First-principles data

monoclinic Ba₇Nb₂O₁₂ [P2/c, No. 13] | DFT-HSE06 | calculated bandgap 4.56 eV
KNaB2Te2O10 [Pna21], (100) surface | DFT-r2SCAN | surface energy per unit area 0.84 J/m^2
tetragonal Al₂Mn₂Si [P4/nmm, No. 129] | DFT-r2SCAN | bulk modulus K 126 GPa
orthorhombic GaHf₂NY [Cmcm, No. 63], (023) surface | DFT-r2SCAN | surface energy per unit area 1.67 J/m^2
rhombohedral Os₃PdPtRu₅ [R3m, No. 160] | DFT-r2SCAN | D_calc 16.37 g cm⁻³ | decomposition energy (negative if stable) 17 meV per atom | energy of cohesion 6.56 eV per atom | N(EF) 0.89 per eV per atom
cubic Al₂Gd [Fd3̄m, No. 227], (100) surface | DFT-r2SCAN | WF 3.24 eV
4Hc-tantalum diselenide | r2SCAN+rVV10 | volume 22.3 Å³ per atom [experiment: volume = 21.75 Å³/atom (diffraction)]
Y3Zr7Pt7Au3Pb7Sn3 [R3m] | r2SCAN+rVV10 (remark: without spin-orbit coupling) | calculated bandgap 0.12 eV
rhombohedral SnSr₃Te₄ [R3̄m, No. 166], (011̄5) surface | DFT-r2SCAN | surface energy per unit area 0.33 J/m^2
tetragonal AgCuKS₄Sb [I4̄, No. 82] | the study of doping limits (r2SCAN, against HSE06's band edges) | n-type doping limit (E_CBM − EF) 0.81 eV
hexagonal ordered Mg₀.₂₅Zn₀.₇₅O [P6₃mc, No. 186] | an optimally tuned hybrid (PBE-based, with a spin-orbit correction) | excess of the minimum direct energy gap over Eg as predicted by the optimally tuned hybrid 0.00 eV
tetragonal LuNi₈Pd₁₀ScTi₄ [P4/mmm, No. 123], (102) surface, spin-restricted | DFT-r2SCAN | surface energy per unit area 2.06 J/m^2
cubic ClIn₂LiS₃ [P4₃32, No. 212] | r2SCAN+rVV10 | volume 22.2 Å³ per atom
Sc2TiO5 [Cmc21] | DFT-r2SCAN | E_f -3.68 eV per atom
orthorhombic Co₂Ir₉Ta₃Zn₄ [Cmmm, No. 65] | DFT-r2SCAN | shear modulus G 121 GPa | E 308 GPa
hexagonal Ge₄O₉Tl₂ [P6₃/m, No. 176] | DFT-r2SCAN | D_calc 6.64 g cm⁻³ | decomposition energy (negative if stable) 18 meV per atom | energy of cohesion 4.63 eV per atom
hexagonal Mo₃O₈Zn₂ [P6₃mc, No. 186] | r2SCAN+rVV10 | E_f -2.04 eV per atom
Zn3WN4 [Pbca] | DFT-r2SCAN | net spin moment 0.00 μB/atom
monoclinic Ge₂Li₄MgSe₇ [Cc, No. 9] | derived from HSE06, and from the study of doping limits (r2SCAN, against HSE06's band edges) | Fermi energy range ΔEF between the two doping limits 0.93 eV
tetragonal GeMn₂O₆ [P4₂/mnm, No. 136] | r2SCAN+U | shear modulus G 135 GPa | E 343 GPa
cubic AlCaLaO₆Si [F4̄3m, No. 216] | DFT-r2SCAN | bulk modulus K 222 GPa
hexagonal GeMoNb₂S₆ [P6₃22, No. 182] | DFT-r2SCAN | D_calc 4.70 g cm⁻³ | decomposition energy (negative if stable) 13 meV per atom | energy of cohesion 5.04 eV per atom
triclinic Bi₈Rh₅ [P1̄, No. 2] | r2SCAN+rVV10 | volume 23.9 Å³ per atom
rhombohedral Nb₃O₆Ti [R3̄, No. 148] | DFT-r2SCAN | E_f -2.79 eV per atom
Sr3Sn4Se [I4/mcm] | DFT-HSE06 | calculated bandgap 0.00 eV
rhombohedral CoGaS₃ [R3m, No. 160] | r2SCAN+rVV10 | shear modulus G 34 GPa | E 85 GPa
monoclinic Dy₉F₁₁H₄O₁₅Y₆ [Cm, No. 8] | DFT-r2SCAN | volume 12.9 Å³ per atom
tetragonal CsGeRh [P4/nmm, No. 129] | DFT-r2SCAN | E_f -0.45 eV per atom
monoclinic ordered Cd₀.₅Zn₀.₅In₂Se₂S₂ [Pm, No. 6] | r2SCAN+rVV10 | volume 25.2 Å³ per atom
HfTiWC3 [Imm2] | DFT-r2SCAN | D_calc 11.34 g cm⁻³ | decomposition energy (negative if stable) 98 meV per atom | energy of cohesion 7.65 eV per atom | N(EF) 0.29 per eV per atom
monoclinic NaNi₃O₆ [C2/m, No. 12] | r2SCAN+U+rVV10 | bulk modulus K 79 GPa
hexagonal Ir₄Re₃ [P6₃/m, No. 176], (213̄0) surface | DFT-r2SCAN | WF 5.08 eV